DFT results

| Compound | Symmetry | Case | Method | Remark | Highest-frequency Γ mode without LO–TO splitting [cm^-1] | measured |
|---|---|---|---|---|---|---|
| LaAlWO6 | P312 | - | PET-OMAD-S+D3(BJ) (machine-learned potential) | without LO-TO splitting | 799 | - |
| Li3Sc3Ag3Al2Ga | Imm2 | (001) biaxial strain, ε = +0.5% | DFT-PBEsol | without LO-TO splitting | 398 | - |
| YNbO4 | P2/c | - | DFT-PBEsol | without LO-TO splitting | 793 | YNbO4 (M fergusonite (monoclinic), C2/c): highest zone-centre phonon 832 cm⁻¹ (Raman-active modes only, Raman spectroscopy) |
| ordered HgS0.25Se0.75 | R3m | - | DFT-PBEsol | without LO-TO splitting | 246 | - |
| La2InSi | Fm-3m | - | SevenNet-0 (machine-learned potential) | without LO-TO splitting | 122 | - |
| MgSiP2O8 | C2/m | - | PET-OMAD-S (machine-learned potential) | without LO-TO splitting | 1223 | - |
| Cd2HgMgTe4 | Pmm2 | - | DFT-HSE06 | without LO-TO splitting | 252 | - |
| EuGe2-type barium silicide | - | (10-10) biaxial strain, ε = -0.75% | SOGGA | without LO-TO splitting | 439 | BaSi2 (orthorhombic, Pnma): highest zone-centre phonon 486 cm⁻¹ (film, Raman microscopy) |
| SrAgIn | Imm2 | (001) biaxial strain, ε = -1.5% | DFT-PBEsol | without LO-TO splitting | 142 | - |
| FrYSe2 | R-3m | - | HISS | without LO-TO splitting | 209 | - |
| BeCdZn2S4 | R3m | - | DFT-r2SCAN | without LO-TO splitting | 602 | - |
| Ag2ScBSe4 | I-4 | - | MACE-MPA-0 (machine-learned potential) | without LO-TO splitting | 481 | - |
| InAl4Sb5 | Imm2 | +3% biaxial strain in the (001) plane | DFT-r2SCAN | without LO-TO splitting | 305 | - |
| Sr2Ga2Si2PN5 | P1 | in the Sr2Al2Si2PN5 lattice | DFT-r2SCAN | without LO-TO splitting | 962 | - |
| Cs2NaHgF6 | Fm-3m | at 4 GPa | DFT-PBEsol | without LO-TO splitting | 460 | - |
| Cs2K2Mg4SbP3 | I4mm | - | DFT-HSE06 | without LO-TO splitting | 339 | - |
| ZnHgTe2 | P3m1 | - | DFT-HSE06 | without LO-TO splitting | 181 | - |
| BaAg2Al | R-3m | - | DFT-PBEsol | without LO-TO splitting | 258 | - |
| HfIn2Tl | I-4m2 | - | DFT-PBEsol | without LO-TO splitting | 150 | - |
| Hf2P2Se | P-3m1 | - | AM05 | without LO-TO splitting | 340 | - |
| Pd10CoNi | I4/mmm | - | DFT-PBEsol | without LO-TO splitting | 245 | - |
| NaScO2 | I-42d | - | HISS | without LO-TO splitting | 708 | - |
| YFI2 | P63/mmc | +3% biaxial strain in the (11-20) plane | rVV10 | without LO-TO splitting | 280 | - |
| ScAuAg | I4mm | - | DFT-r2SCAN | without LO-TO splitting | 218 | - |
| Hf3ZrNb2N6 | P-6m2 | - | DFT-PBEsol | without LO-TO splitting | 660 | - |
| Y2ZnFe3 | R-3m | - | HISS | doubtful; without LO-TO splitting | 212 | - |
| CuCdInS3 | Cm | - | DFT-PBEsol | without LO-TO splitting | 326 | - |
| Ti2Pt2S6TeSe | Cm | - | rVV10 | without LO-TO splitting | 409 | - |
| CdSc2ZrO | P4/mmm | - | DFT-HSE06 | without LO-TO splitting | 488 | - |
| CuAlSe2 | P3m1 | - | DFT-HSE06 | without LO-TO splitting | 442 | - |
| HfRhP | P-62m | - | DFT-PBEsol | without LO-TO splitting | 360 | - |
| Ag6Al | C2/m | - | GFN1-xTB (tight binding) | doubtful: it relaxed to a cell whose proportions differ from the given one's by over 8%; without LO-TO splitting | 170 | - |